Relaxed structures from a DFT study of Br on Sb's site in AlSb (F-43m)

They can include metastable forms and reference structures, such as a clean host or a free molecule. Learned potentials proposed many of the starting structures, and made any amorphous part.

A periodic cell (Al64BrSb63, charge +2), relaxed in r2SCAN+rVV10:
128
Lattice="-12.3163 0 12.3163 0 12.3163 12.3163 -12.3163 12.3163 0" pbc="T T T"
Al -3.085 6.167 3.094
Al -6.153 9.225 3.092
Al -9.145 12.201 3.174
Al -0.174 3.249 3.254
Sb -4.619 4.611 4.613
Sb -7.698 7.687 4.616
Sb -10.813 10.764 4.625
Sb -13.872 13.812 4.639
Al -3.091 3.092 6.173
Al -6.15 6.156 6.156
Al -0.018 6.167 6.175
Al -15.395 9.237 6.161
Al -9.217 9.23 6.162
Al -3.081 9.229 6.161
Al -12.305 12.316 6.201
Al -6.151 12.296 6.163
Al -9.235 15.385 6.199
Sb -7.699 4.616 7.686
Sb -10.783 7.703 7.69
Sb -4.615 7.69 7.698
Sb -13.863 10.775 7.706
Sb -7.697 10.776 7.706
Sb -16.937 13.847 7.702
Sb -10.772 13.854 7.724
Sb -13.854 16.927 7.709
Al -6.15 3.095 9.225
Al -9.216 6.175 9.22
Al -12.312 9.243 9.239
Al -6.147 9.232 9.234
Al -0.018 9.229 9.237
Al -15.397 12.315 9.247
Al -3.075 12.294 9.239
Al -6.161 15.385 9.242
Al -15.399 18.471 9.239
Al -9.242 18.462 9.245
Al -9.229 12.309 9.254
Al -12.32 15.392 9.253
Sb -10.822 4.638 10.753
Sb -13.864 7.706 10.766
Sb -7.697 7.709 10.78
Sb -16.94 10.77 10.777
Sb -10.78 10.779 10.782
Sb -4.619 10.776 10.784
Sb -20.001 13.813 10.758
Sb -13.857 13.849 10.782
Sb -7.697 13.856 10.785
Sb -16.933 16.928 10.784
Sb -10.776 16.926 10.783
Sb -13.855 20.004 10.782
Al -9.065 3.255 12.136
Al -0.08 12.219 12.24
Al -12.31 6.206 12.318
Al -6.147 6.171 12.302
Al -15.396 9.238 12.318
Al -3.081 9.229 12.306
Al -9.229 9.254 12.314
Al -18.441 12.32 12.329
Al -12.316 12.316 12.319
Al -6.167 12.309 12.315
Al -15.385 15.395 12.315
Al -9.243 15.384 12.323
Al -3.116 15.385 12.312
Al -12.321 18.457 12.316
Al -6.162 18.462 12.322
Al -9.242 21.51 12.318
Sb -13.868 4.631 13.807
Sb -16.937 7.694 13.848
Sb -20.011 10.764 13.821
Sb -13.859 10.778 13.848
Sb -10.775 7.725 13.855
Sb -7.694 10.778 13.864
Br -23.099 13.739 13.854
Sb -10.778 13.845 13.86
Sb -16.915 13.857 13.86
Sb -4.638 13.855 13.855
Sb -20.001 16.948 13.901
Sb -13.854 16.926 13.862
Sb -7.701 16.924 13.853
Sb -16.931 20.016 13.866
Sb -10.777 19.989 13.858
Sb -13.856 23.085 13.892
Al -9.243 6.202 15.392
Al -6.159 9.239 15.398
Al -12.321 9.253 15.396
Al -15.387 12.306 15.398
Al -9.237 12.314 15.395
Al -3.115 12.315 15.388
Al -18.438 15.387 15.399
Al -12.314 15.385 15.393
Al -6.169 15.394 15.399
Al -15.393 18.464 15.393
Al -9.233 18.456 15.399
Al -12.316 21.509 15.395
Sb -13.849 7.703 16.931
Sb -16.93 10.772 16.931
Sb -10.772 10.777 16.931
Sb -7.697 13.848 16.933
Sb -20.018 13.881 16.933
Sb -13.858 13.852 16.929
Sb -16.932 16.94 16.946
Sb -10.78 16.927 16.932
Sb -20.009 20.02 16.945
Sb -13.864 20.003 16.943
Sb -16.938 23.089 16.943
Sb -23.049 16.948 16.953
Al -9.245 9.238 18.474
Al -12.321 12.309 18.459
Al -6.163 12.316 18.474
Al -15.393 15.386 18.47
Al -9.232 15.394 18.46
Al -18.472 18.478 18.482
Al -12.31 18.467 18.469
Sb -13.852 10.774 20.007
Sb -16.929 13.855 20.019
Sb -10.78 13.855 19.99
Sb -20.006 16.938 20.021
Sb -13.865 16.942 20.005
Sb -23.088 20.013 20.024
Sb -16.938 20.024 20.018
Sb -20.015 23.086 20.011
Al -9.252 12.313 21.516
Al -12.32 15.388 21.511
Al -15.4 18.477 21.549
Al -18.482 21.552 21.558
Sb -13.847 13.884 23.098
Sb -16.94 16.939 23.084
Sb -20.009 20 23.091
Sb -23.064 23.084 23.094

A periodic cell (Al64BrSb63, charge +2), relaxed in r2SCAN+rVV10:
128
Lattice="-12.3163 0 12.3163 0 12.3163 12.3163 -12.3163 12.3163 0" pbc="T T T"
Al -3.091 6.172 3.088
Al -6.161 9.237 3.088
Al -9.178 12.215 3.159
Al -0.175 3.239 3.252
Sb -4.625 4.619 4.609
Sb -7.705 7.696 4.61
Sb -10.817 10.763 4.627
Sb -13.878 13.813 4.641
Al -6.158 6.164 6.15
Al -6.162 0.007 6.157
Al -3.088 3.104 6.167
Al -0.014 6.173 6.168
Al -15.395 9.236 6.164
Al -9.225 9.232 6.16
Al -3.084 9.234 6.154
Al -12.309 12.316 6.201
Al -6.159 12.298 6.158
Al -9.234 15.384 6.196
Sb -7.7 4.621 7.684
Sb -10.787 7.705 7.69
Sb -4.621 7.698 7.688
Sb -13.864 10.775 7.708
Sb -7.704 10.777 7.701
Sb -16.929 13.855 7.692
Sb -10.774 13.856 7.721
Sb -13.848 16.936 7.704
Al -6.137 3.105 9.215
Al -9.218 6.181 9.215
Al -3.08 6.166 9.229
Al -18.475 9.241 9.244
Al -12.315 9.241 9.242
Al -6.153 9.236 9.228
Al -0.016 9.233 9.236
Al -15.392 12.326 9.244
Al -3.075 12.292 9.24
Al -12.318 15.397 9.25
Al -6.16 15.383 9.241
Al -9.241 18.465 9.242
Al -9.234 12.309 9.252
Sb -10.828 4.647 10.746
Sb -19.987 13.82 10.748
Sb -13.867 7.705 10.77
Sb -7.698 7.711 10.777
Sb -16.937 10.787 10.775
Sb -10.782 10.778 10.781
Sb -4.625 10.774 10.782
Sb -13.849 13.854 10.781
Sb -7.698 13.853 10.782
Sb -16.922 16.938 10.777
Sb -10.772 16.927 10.782
Sb -13.853 20.006 10.78
Al -9.005 3.32 12.083
Al -12.313 6.207 12.323
Al -6.137 6.18 12.297
Al -15.399 9.245 12.315
Al -3.082 9.23 12.302
Al -9.23 9.254 12.313
Al -0.077 12.216 12.26
Al -18.442 12.326 12.333
Al -12.314 12.316 12.32
Al -6.169 12.307 12.316
Al -15.38 15.4 12.312
Al -9.239 15.385 12.319
Al -3.117 15.382 12.312
Al -12.319 18.458 12.313
Al -6.164 18.467 12.32
Al -9.241 21.513 12.316
Sb -13.87 4.629 13.808
Sb -16.943 7.705 13.846
Sb -20.022 10.776 13.822
Sb -13.854 10.776 13.849
Sb -10.773 7.724 13.856
Sb -7.695 10.776 13.866
Br -23.134 13.701 13.899
Sb -10.773 13.847 13.857
Sb -16.91 13.86 13.859
Sb -4.639 13.853 13.855
Sb -13.851 16.929 13.861
Sb -7.702 16.927 13.852
Sb -19.984 16.962 13.906
Sb -16.926 20.019 13.866
Sb -10.779 19.992 13.855
Sb -13.864 23.077 13.895
Al -9.243 6.204 15.396
Al -6.159 9.238 15.399
Al -12.319 9.252 15.398
Al -15.382 12.309 15.397
Al -9.238 12.314 15.394
Al -3.119 12.313 15.391
Al -18.435 15.382 15.402
Al -12.312 15.385 15.391
Al -6.169 15.395 15.396
Al -15.392 18.463 15.394
Al -9.237 18.459 15.395
Al -12.319 21.507 15.398
Sb -13.853 7.703 16.927
Sb -16.933 10.779 16.927
Sb -10.769 10.775 16.935
Sb -20.027 13.878 16.924
Sb -13.851 13.853 16.931
Sb -7.699 13.851 16.93
Sb -23.05 16.944 16.949
Sb -16.93 16.937 16.948
Sb -10.782 16.928 16.929
Sb -20.006 20.019 16.949
Sb -13.865 20.002 16.946
Sb -16.941 23.088 16.947
Al -9.237 9.242 18.48
Al -12.318 12.307 18.461
Al -15.393 15.381 18.474
Al -9.233 15.397 18.458
Al -18.469 18.475 18.484
Al -12.313 18.463 18.473
Sb -13.853 10.774 20.005
Sb -16.933 13.848 20.019
Sb -10.778 13.857 19.99
Sb -20.007 16.936 20.021
Sb -13.867 16.937 20.011
Sb -23.086 20.017 20.023
Sb -16.936 20.023 20.021
Sb -20.007 23.096 20.016
Al -9.252 12.319 21.519
Al -12.322 15.38 21.514
Al -15.401 18.474 21.553
Sb -13.844 13.876 23.106
Sb -16.942 16.938 23.087
Sb -20.009 20.005 23.087
Sb -23.066 23.09 23.097

A periodic cell (Al27BrSb26), relaxed in r2SCAN+rVV10:
54
Lattice="9.2372 0 -9.2372 0 9.2372 -9.2372 9.2372 9.2372 0" pbc="T T T"
Br 10.843 10.825 -16.859
Sb 13.849 13.868 -16.924
Sb 16.945 17.003 -16.91
Al 15.394 12.33 -15.402
Sb 10.753 7.731 -13.899
Sb 7.704 10.798 -13.889
Sb 10.827 13.859 -13.896
Sb 16.937 13.885 -13.881
Sb 13.872 16.966 -13.877
Sb 13.896 10.796 -13.836
Al 6.162 6.18 -12.339
Al 12.348 6.216 -12.322
Al 9.249 9.277 -12.326
Al 12.344 12.338 -12.332
Sb 10.744 4.642 -10.827
Sb 7.694 7.735 -10.802
Sb 13.87 7.743 -10.762
Sb 4.614 10.795 -10.82
Sb 10.788 10.816 -10.796
Sb 7.721 13.92 -10.786
Sb 13.871 13.887 -10.786
Sb 10.837 16.989 -10.816
Sb 17.006 10.849 -10.743
Al 9.238 6.195 -9.261
Al 6.162 9.279 -9.255
Al 12.31 9.267 -9.253
Al 9.232 12.343 -9.27
Al 15.393 12.318 -9.279
Al 12.295 15.416 -9.29
Al 15.43 6.212 -9.22
Sb 7.704 4.627 -7.742
Sb 4.595 7.736 -7.741
Sb 10.782 7.721 -7.724
Sb 7.698 10.815 -7.72
Sb 13.848 10.815 -7.717
Sb 10.772 13.89 -7.732
Al 3.085 3.131 -6.188
Al 6.19 6.212 -6.16
Al 12.325 6.187 -6.181
Al 9.243 9.263 -6.202
Al 15.378 9.261 -6.187
Al 9.211 15.414 -6.209
Al 9.226 3.149 -6.133
Al 3.142 9.247 -6.108
Sb 10.785 10.813 -4.672
Sb 4.629 4.669 -4.641
Sb 7.744 7.741 -4.632
Al 6.185 3.146 -3.093
Al 9.289 6.198 -3.089
Al 12.313 9.258 -3.143
Al 9.218 12.315 -3.133
Al 6.248 9.259 -3.021
Al 8.218 8.195 -1.064
Al 3.16 3.199 -0.099

A periodic cell (Al27BrSb26, charge +1, net moment 1 μB), relaxed in r2SCAN+rVV10:
54
Lattice="9.2372 0 -9.2372 0 9.2372 -9.2372 9.2372 9.2372 0" pbc="T T T"
Br 10.798 10.606 -16.997
Sb 13.882 13.893 -16.905
Sb 16.94 16.944 -16.93
Sb 10.755 7.69 -13.868
Sb 7.688 10.701 -13.861
Sb 13.846 10.793 -13.871
Sb 16.923 13.873 -13.859
Sb 13.855 16.961 -13.86
Sb 10.877 13.896 -13.849
Al 6.151 6.176 -12.325
Al 9.257 9.239 -12.302
Al 6.171 12.29 -12.348
Al 12.324 12.309 -12.298
Sb 10.739 4.647 -10.817
Sb 7.681 7.727 -10.796
Sb 13.855 7.709 -10.787
Sb 4.602 10.767 -10.783
Sb 10.772 10.794 -10.777
Sb 16.937 10.804 -10.781
Sb 7.697 13.851 -10.819
Sb 13.854 13.876 -10.787
Sb 10.787 16.935 -10.796
Al 9.246 6.218 -9.273
Al 12.316 9.253 -9.258
Al 9.22 12.331 -9.254
Al 15.361 12.313 -9.25
Al 6.158 9.255 -9.239
Al 12.304 15.388 -9.248
Sb 7.679 4.664 -7.809
Sb 4.61 7.702 -7.731
Sb 10.774 7.732 -7.72
Sb 7.696 10.791 -7.712
Sb 13.833 10.793 -7.709
Sb 10.77 13.854 -7.717
Al 3.072 3.095 -6.164
Al 6.167 6.149 -6.19
Al 12.322 6.22 -6.186
Al 9.226 9.249 -6.176
Al 15.363 9.243 -6.193
Al 6.174 12.312 -6.16
Al 9.236 15.376 -6.176
Al 3.115 9.175 -6.146
Al 8.587 3.755 -5.518
Sb 7.71 7.686 -4.652
Sb 4.642 4.611 -4.64
Sb 10.767 10.785 -4.646
Al 9.247 6.145 -3.112
Al 3.115 6.159 -3.105
Al 6.174 9.206 -3.104
Al 12.295 9.254 -3.104
Al 9.231 12.314 -3.115
Al 3.198 3.216 -0.114
Al 9.218 9.186 -0.055
Al 6.175 6.161 -0.046

A periodic cell (Al27BrSb26, charge +1, net moment 1 μB), relaxed in r2SCAN+rVV10:
54
Lattice="9.2372 0 -9.2372 0 9.2372 -9.2372 9.2372 9.2372 0" pbc="T T T"
Br 10.699 10.627 -16.863
Sb 16.946 16.913 -16.918
Sb 13.882 13.875 -16.832
Sb 7.74 10.735 -13.868
Sb 13.881 10.809 -13.857
Sb 16.962 13.878 -13.85
Sb 13.879 16.948 -13.852
Sb 10.804 7.681 -13.838
Sb 10.817 13.865 -13.839
Al 6.178 6.17 -12.315
Al 9.281 9.229 -12.299
Al 6.187 12.276 -12.315
Al 12.336 12.315 -12.292
Sb 10.701 4.632 -10.772
Sb 7.718 7.703 -10.776
Sb 13.863 7.678 -10.757
Sb 4.667 10.697 -10.796
Sb 10.802 10.778 -10.767
Sb 16.954 10.804 -10.777
Sb 7.697 13.837 -10.769
Sb 13.876 13.874 -10.779
Sb 10.812 16.938 -10.775
Al 3.089 6.143 -9.228
Al 9.24 6.193 -9.213
Al 6.214 9.235 -9.215
Al 12.337 9.234 -9.237
Al 9.265 12.323 -9.244
Al 15.387 12.313 -9.238
Al 6.154 15.36 -9.22
Sb 7.701 4.62 -7.717
Sb 4.636 7.699 -7.716
Sb 10.794 7.713 -7.691
Sb 7.74 10.786 -7.697
Sb 13.868 10.774 -7.7
Sb 10.801 13.846 -7.692
Al 3.118 3.085 -6.155
Al 0.039 6.15 -6.158
Al 9.259 9.24 -6.153
Al 15.405 9.236 -6.172
Al 6.222 12.313 -6.152
Al 9.18 3.136 -6.079
Al 6.165 6.146 -6.127
Al 12.32 6.196 -6.139
Al 3.14 9.171 -6.09
Sb 4.643 4.6 -4.587
Sb 7.714 7.705 -4.622
Sb 10.801 10.786 -4.635
Al 9.217 6.15 -3.067
Al 6.159 9.202 -3.067
Al 12.32 9.241 -3.106
Al 9.259 12.308 -3.111
Al 3.093 6.116 -3.042
Al 3.806 3.784 -0.698
Al 9.181 9.16 -0.039

A periodic cell (Al27BrSb26), relaxed in r2SCAN+rVV10:
54
Lattice="9.2372 0 -9.2372 0 9.2372 -9.2372 9.2372 9.2372 0" pbc="T T T"
Br 10.792 9.763 -16.977
Sb 13.801 13.939 -16.883
Sb 16.811 16.834 -16.883
Al 15.337 12.337 -15.408
Al 6.245 9.361 -15.345
Sb 7.917 11.021 -14.091
Sb 13.779 10.748 -13.914
Sb 10.807 13.914 -13.904
Sb 10.695 7.594 -13.759
Sb 16.87 13.836 -13.812
Sb 13.896 17.115 -13.784
Al 9.165 9.356 -12.421
Al 12.277 12.325 -12.351
Al 9.222 3.09 -12.281
Al 6.128 6.213 -12.307
Al 15.369 9.23 -12.324
Al 6.128 12.2 -12.311
Al 3.074 9.337 -12.202
Sb 10.785 16.805 -10.872
Sb 13.821 7.714 -10.772
Sb 7.602 7.878 -10.838
Sb 10.747 10.79 -10.806
Sb 7.646 13.804 -10.803
Sb 13.867 13.822 -10.81
Sb 10.695 4.697 -10.75
Sb 16.959 10.741 -10.726
Sb 4.349 10.989 -10.528
Al 9.078 18.107 -9.369
Al 9.129 6.316 -9.317
Al 6.02 9.336 -9.251
Al 6.168 3.082 -9.221
Al 12.283 9.271 -9.235
Al 9.197 12.298 -9.245
Al 12.298 15.313 -9.245
Al 11.799 3.33 -8.745
Sb 7.725 4.671 -7.753
Sb 4.684 7.567 -7.731
Sb 10.748 7.727 -7.699
Sb 7.64 10.787 -7.691
Sb 13.859 10.782 -7.696
Sb 10.744 13.813 -7.689
Al 9.816 3.352 -6.757
Al 9.213 9.265 -6.161
Al 6.186 6.075 -6.123
Al 12.371 6.323 -6.075
Al 12.299 12.292 -6.144
Al 9.194 15.327 -6.143
Al 3.185 8.869 -6.019
Sb 4.615 4.561 -4.592
Sb 7.676 7.701 -4.632
Sb 10.745 10.783 -4.585
Al 9.173 6.082 -3.138
Al 3.088 6.104 -3.041
Al 6.095 6.108 -0.038

A periodic cell (Al27BrSb26, charge +2), relaxed in HSE06:
54
Lattice="9.2372 0 -9.2372 0 9.2372 -9.2372 9.2372 9.2372 0" pbc="T T T"
Br 10.874 10.623 -17.068
Sb 13.87 13.848 -16.911
Sb 16.951 16.927 -16.923
Sb 10.758 7.684 -13.868
Sb 13.872 10.8 -13.861
Sb 16.943 13.858 -13.867
Sb 13.88 16.927 -13.874
Sb 7.673 10.735 -13.834
Sb 10.841 13.882 -13.823
Al 6.174 6.155 -12.33
Al 9.266 9.239 -12.301
Al 12.325 12.288 -12.286
Sb 10.749 4.609 -10.797
Sb 7.714 7.691 -10.798
Sb 13.856 7.692 -10.78
Sb 4.633 10.719 -10.798
Sb 10.786 10.769 -10.767
Sb 16.944 10.795 -10.792
Sb 7.709 13.841 -10.778
Sb 13.877 13.852 -10.795
Sb 10.829 16.913 -10.795
Al 9.257 6.178 -9.246
Al 6.203 9.227 -9.244
Al 12.321 9.223 -9.242
Al 9.242 12.303 -9.241
Al 15.37 12.284 -9.247
Al 12.318 15.343 -9.245
Sb 7.664 4.641 -7.758
Sb 4.635 7.673 -7.755
Sb 10.78 7.7 -7.705
Sb 7.714 10.766 -7.705
Sb 13.847 10.769 -7.708
Sb 10.783 13.833 -7.707
Al 12.325 6.183 -6.181
Al 9.245 9.23 -6.168
Al 15.382 9.237 -6.191
Al 6.197 12.303 -6.17
Al 12.318 12.303 -6.167
Al 9.253 15.362 -6.179
Al 6.146 6.16 -6.146
Al 3.211 9.108 -6.076
Al 8.987 3.348 -5.904
Sb 4.616 4.603 -4.631
Sb 7.711 7.689 -4.636
Sb 10.781 10.768 -4.638
Al 6.145 3.09 -3.068
Al 3.105 6.146 -3.086
Al 9.223 6.162 -3.07
Al 6.168 9.197 -3.088
Al 12.32 9.224 -3.13
Al 9.245 12.3 -3.121
Al 3.202 3.162 -0.13
Al 9.178 9.128 -0.116
Al 6.165 6.148 -0.028

A periodic cell (Al27BrSb26, charge +1, net moment 1 μB), relaxed in HSE06:
54
Lattice="9.2372 0 -9.2372 0 9.2372 -9.2372 9.2372 9.2372 0" pbc="T T T"
Br 10.796 10.636 -16.978
Sb 13.87 13.858 -16.928
Sb 16.941 16.923 -16.917
Sb 10.757 7.684 -13.864
Sb 13.862 10.796 -13.865
Sb 10.8 13.863 -13.851
Sb 16.938 13.85 -13.861
Sb 13.868 16.928 -13.864
Sb 7.689 10.762 -13.848
Al 6.169 6.156 -12.323
Al 9.245 9.241 -12.312
Al 12.316 12.311 -12.308
Sb 10.769 4.622 -10.797
Sb 7.709 7.694 -10.787
Sb 13.859 7.694 -10.784
Sb 4.639 10.755 -10.801
Sb 10.787 10.769 -10.779
Sb 16.946 10.793 -10.783
Sb 7.707 13.848 -10.783
Sb 13.872 13.85 -10.79
Sb 10.813 16.92 -10.791
Al 9.247 6.163 -9.242
Al 6.183 9.238 -9.248
Al 12.324 9.229 -9.243
Al 9.243 12.305 -9.249
Al 15.392 12.31 -9.235
Al 12.321 15.359 -9.244
Sb 7.693 4.627 -7.718
Sb 4.63 7.683 -7.737
Sb 10.786 7.696 -7.707
Sb 7.713 10.769 -7.707
Sb 13.861 10.769 -7.708
Sb 10.785 13.835 -7.708
Al 6.158 6.155 -6.153
Al 12.322 6.165 -6.167
Al 9.247 9.228 -6.17
Al 15.39 9.239 -6.164
Al 6.181 12.308 -6.177
Al 12.326 12.302 -6.168
Al 9.249 15.36 -6.173
Al 9.133 3.161 -6.058
Al 3.168 9.124 -6.093
Sb 4.619 4.611 -4.634
Sb 7.708 7.695 -4.632
Sb 10.783 10.768 -4.634
Al 6.161 3.089 -3.088
Al 3.099 6.152 -3.094
Al 9.229 6.153 -3.084
Al 6.166 9.213 -3.088
Al 12.326 9.235 -3.106
Al 9.253 12.308 -3.104
Al 3.189 3.149 -0.117
Al 9.177 9.133 -0.083
Al 6.168 6.152 -0.023

A periodic cell (Al27BrSb26), relaxed in HSE06:
54
Lattice="9.2372 0 -9.2372 0 9.2372 -9.2372 9.2372 9.2372 0" pbc="T T T"
Br 10.771 9.773 -16.884
Sb 13.833 13.903 -16.881
Sb 16.868 16.81 -16.904
Al 6.291 9.334 -15.377
Al 12.42 15.543 -15.322
Sb 7.963 10.983 -14.099
Sb 13.838 10.735 -13.899
Sb 10.86 13.929 -13.881
Sb 10.765 7.566 -13.764
Sb 16.926 13.825 -13.824
Sb 13.946 17.104 -13.8
Al 9.245 9.335 -12.427
Al 9.23 15.34 -12.355
Al 9.277 3.088 -12.281
Al 6.189 6.211 -12.324
Al 6.186 12.207 -12.324
Al 12.335 12.325 -12.35
Al 3.155 9.352 -12.214
Sb 10.853 16.834 -10.873
Sb 13.877 7.7 -10.764
Sb 7.66 7.874 -10.849
Sb 10.808 10.785 -10.808
Sb 7.701 13.802 -10.804
Sb 13.92 13.838 -10.818
Sb 10.742 4.686 -10.732
Sb 17.01 10.75 -10.721
Sb 4.408 11.015 -10.547
Al 9.134 18.114 -9.372
Al 9.185 6.324 -9.317
Al 6.075 9.355 -9.287
Al 9.252 12.292 -9.251
Al 6.13 15.313 -9.272
Al 12.355 15.328 -9.254
Al 6.217 3.1 -9.224
Al 12.342 9.265 -9.235
Al 11.733 3.365 -8.644
Sb 7.75 4.708 -7.754
Sb 4.74 7.593 -7.752
Sb 10.805 7.731 -7.696
Sb 7.693 10.781 -7.7
Sb 13.914 10.788 -7.705
Sb 10.808 13.812 -7.707
Al 9.747 3.338 -6.651
Al 3.119 3.06 -6.15
Al 9.271 9.272 -6.16
Al 6.149 12.316 -6.17
Al 9.253 15.315 -6.155
Al 6.22 6.109 -6.12
Al 3.245 8.861 -6.02
Sb 4.666 4.571 -4.595
Sb 7.735 7.713 -4.625
Sb 10.807 10.79 -4.588
Al 6.189 9.223 -3.069
Al 3.141 6.086 -3.022

A periodic cell (Al27BrSb26, charge +2), relaxed in DD-RSH-CAM:
54
Lattice="9.2372 0 -9.2372 0 9.2372 -9.2372 9.2372 9.2372 0" pbc="T T T"
Br 10.859 10.633 -17.056
Sb 13.867 13.843 -16.914
Sb 16.955 16.929 -16.921
Sb 10.757 7.685 -13.873
Sb 13.873 10.805 -13.863
Sb 16.941 13.863 -13.863
Sb 13.882 16.928 -13.876
Sb 7.678 10.727 -13.837
Sb 10.856 13.879 -13.823
Al 6.17 6.157 -12.328
Al 9.273 9.238 -12.298
Al 12.329 12.284 -12.28
Sb 10.748 4.606 -10.793
Sb 7.716 7.69 -10.8
Sb 13.857 7.692 -10.779
Sb 4.639 10.714 -10.803
Sb 10.785 10.771 -10.76
Sb 16.947 10.798 -10.793
Sb 7.707 13.842 -10.778
Sb 13.878 13.853 -10.794
Sb 10.833 16.905 -10.803
Al 9.262 6.183 -9.246
Al 6.208 9.226 -9.243
Al 12.32 9.22 -9.244
Al 9.237 12.304 -9.239
Al 15.364 12.277 -9.249
Al 12.316 15.339 -9.243
Sb 7.665 4.636 -7.773
Sb 4.638 7.666 -7.758
Sb 10.781 7.705 -7.702
Sb 7.711 10.77 -7.702
Sb 13.836 10.769 -7.707
Sb 10.781 13.829 -7.706
Al 12.329 6.184 -6.185
Al 9.242 9.232 -6.168
Al 15.379 9.239 -6.196
Al 6.197 12.309 -6.169
Al 12.317 12.307 -6.162
Al 9.253 15.359 -6.178
Al 6.154 6.154 -6.147
Al 3.209 9.113 -6.083
Al 8.977 3.364 -5.892
Sb 4.617 4.607 -4.628
Sb 7.71 7.69 -4.635
Sb 10.779 10.768 -4.64
Al 6.15 3.09 -3.073
Al 3.101 6.148 -3.082
Al 9.223 6.154 -3.078
Al 6.167 9.198 -3.087
Al 12.32 9.225 -3.135
Al 9.246 12.304 -3.123
Al 3.193 3.142 -0.123
Al 9.188 9.131 -0.115
Al 6.164 6.149 -0.026

A periodic cell (Al27BrSb26, charge +1, net moment 1 μB), relaxed in DD-RSH-CAM with forces of up to 0.13 eV/Å left:
54
Lattice="9.2372 0 -9.2372 0 9.2372 -9.2372 9.2372 9.2372 0" pbc="T T T"
Br 10.792 10.647 -16.978
Sb 13.868 13.855 -16.927
Sb 16.941 16.921 -16.914
Sb 10.753 7.685 -13.865
Sb 7.694 10.762 -13.851
Sb 13.862 10.795 -13.866
Sb 10.806 13.863 -13.851
Sb 16.938 13.851 -13.86
Sb 13.87 16.932 -13.862
Al 6.168 6.156 -12.324
Al 9.246 9.241 -12.309
Al 12.32 12.311 -12.305
Sb 10.764 4.619 -10.795
Sb 7.706 7.694 -10.789
Sb 13.859 7.69 -10.787
Sb 4.637 10.755 -10.797
Sb 10.789 10.77 -10.779
Sb 16.947 10.796 -10.783
Sb 7.707 13.847 -10.782
Sb 13.874 13.851 -10.787
Sb 10.813 16.917 -10.791
Al 9.243 12.302 -9.251
Al 9.249 6.17 -9.243
Al 6.187 9.239 -9.247
Al 12.325 9.226 -9.247
Al 15.391 12.309 -9.233
Al 12.321 15.358 -9.242
Sb 7.698 4.628 -7.721
Sb 4.632 7.685 -7.738
Sb 10.789 7.697 -7.706
Sb 7.713 10.771 -7.704
Sb 13.857 10.767 -7.709
Sb 10.784 13.83 -7.709
Al 6.157 6.153 -6.154
Al 12.326 6.169 -6.166
Al 9.247 9.226 -6.172
Al 15.39 9.24 -6.165
Al 6.181 12.309 -6.174
Al 12.325 12.301 -6.168
Al 9.25 15.357 -6.173
Al 9.149 3.155 -6.072
Al 3.155 9.135 -6.104
Sb 4.618 4.611 -4.632
Sb 7.706 7.694 -4.634
Sb 10.783 10.766 -4.639
Al 6.161 3.089 -3.088
Al 3.095 6.151 -3.093
Al 9.227 6.153 -3.086
Al 6.167 9.212 -3.087
Al 12.325 9.237 -3.106
Al 9.254 12.306 -3.109
Al 3.17 3.137 -0.101
Al 9.186 9.141 -0.073
Al 6.167 6.151 -0.023

A periodic cell (Al27BrSb26), relaxed in DD-RSH-CAM:
54
Lattice="9.2372 0 -9.2372 0 9.2372 -9.2372 9.2372 9.2372 0" pbc="T T T"
Br 10.77 9.773 -16.883
Sb 13.831 13.9 -16.883
Sb 16.867 16.81 -16.904
Al 6.294 9.337 -15.376
Al 12.423 15.543 -15.32
Sb 7.966 10.99 -14.102
Sb 13.837 10.736 -13.9
Sb 10.858 13.928 -13.883
Sb 10.764 7.566 -13.762
Sb 16.925 13.825 -13.824
Sb 13.947 17.107 -13.799
Al 9.244 9.337 -12.43
Al 12.335 12.324 -12.35
Al 9.229 15.339 -12.355
Al 9.279 3.088 -12.281
Al 6.189 6.211 -12.325
Al 6.185 12.202 -12.324
Al 3.157 9.355 -12.211
Sb 7.658 7.878 -10.85
Sb 10.855 16.835 -10.875
Sb 13.877 7.701 -10.764
Sb 10.808 10.784 -10.808
Sb 7.7 13.8 -10.805
Sb 13.92 13.837 -10.818
Sb 10.744 4.684 -10.73
Sb 17.012 10.751 -10.719
Sb 4.403 11.023 -10.542
Al 9.137 18.116 -9.369
Al 9.183 6.325 -9.32
Al 6.072 9.359 -9.289
Al 9.252 12.292 -9.251
Al 6.13 15.312 -9.273
Al 12.355 15.328 -9.255
Al 6.218 3.1 -9.223
Al 12.341 9.264 -9.234
Al 11.732 3.356 -8.643
Sb 7.753 4.707 -7.752
Sb 4.741 7.594 -7.754
Sb 10.805 7.728 -7.696
Sb 7.692 10.781 -7.701
Sb 13.914 10.788 -7.704
Sb 10.808 13.812 -7.707
Al 9.748 3.33 -6.652
Al 3.119 3.059 -6.15
Al 9.271 9.272 -6.161
Al 6.149 12.316 -6.171
Al 9.253 15.315 -6.155
Al 6.22 6.109 -6.12
Al 3.242 8.862 -6.023
Sb 4.668 4.569 -4.594
Sb 7.734 7.714 -4.625
Sb 10.808 10.789 -4.588
Al 6.19 9.226 -3.069
Al 3.143 6.085 -3.022
